DFT results

We ran GGA-PBEsol on Ba2N2Zn [I4/mmm] (-2% biaxial strain parallel to (100)) (remark: doubtful: the gap is so narrow that the bands may be inverted) and found that its orientationally averaged effective hole mass (harmonic average) is 0.684 m_e. When AuLi2Sn [F-43m] (at p = 1.5 GPa) is calculated with GGA-PBEsol, the length of lattice vector a is 6.405 Å, the volumetric mass density is 8.330 g/cm³, the mean nearest-neighbour distance is 2.774 Å, the minimum first-shell coordination distance d_min of Au is 2.774 Å, the longest Au–neighbour distance in the first coordination sphere is 2.774 Å and the ΔV/V is -2.128 %. Experiment gives AuLi2Sn (F-43m) at ambient pressure a = 6.438 Å (diffraction). We ran GGA-PBEsol on ordered Sn0.5Si0.5O2 [Cmmm] (+0.5% biaxial strain parallel to (001)) and found that its energy difference ΔE with respect to the unstrained lattice is 0.513 meV atom⁻¹ and its average in-plane normal stress (+ tensile, − compressive) is 2.033 GPa. We ran PET-OMat-S (machine-learned potential) on TaNiSi [F-43m] and found that its Voigt–Reuss–Hill shear modulus is 65.13 GPa, its Hill Young's modulus E_H is 175.9 GPa, its elastic stiffness c11 is 277.8 GPa, its elastic stiffness c12 is 155.6 GPa, its elastic stiffness c44 is 67.97 GPa and its Poisson's ratio (Hill) is 0.351. When a sheet of NbMoSe2Te2 is calculated with GGA-PBEsol, the density of electronic states g(E) within roughly 0.2 eV on either side of the Fermi level is 0.455 states/eV per atom. We ran GGA-PBE on a two-dimensional (2D) nanosheet of CdO2Pb and found that its calculated direct gap E_g,dir is 2.671 eV. When diamond-cubic Ge [Fd-3m] (at p = 2.5 GPa) is calculated with PET-MAD-S 1.6 (machine-learned potential), the H − H(R-3) is -156.2 meV atom⁻¹. We ran GGA-PBEsol on ordered Mg0.5Zn0.5O [Pmn21] and found that its frequency of the lowest Γ-point optical mode (negative values denote imaginary frequencies) is 109.0 1/cm and its mean electronic dielectric constant ε_∞ is 3.761. We ran r²SCAN on In3Al3P2Sb4 [P3m1] (at 1 GPa) and found that its average volume per atom is 28.6 Å^3/atom. We ran PBE+D3(BJ) on PtSe4Ta [C2/c] ([010] axis strained uniaxially by +1.5%) and found that its calculated band gap E_g is 0.00 eV. We ran r²SCAN on InLa2O6Sc [P21/c] and found that its formation energy from the elements is -3.32 eV/atom. When a two-dimensional (2D) nanosheet of MoS2 (biaxially strained in plane by -0.8%) is calculated with GFN1-xTB (tight binding) (remark: without LO-TO splitting), the top zone-centre optical mode is 414 1/cm.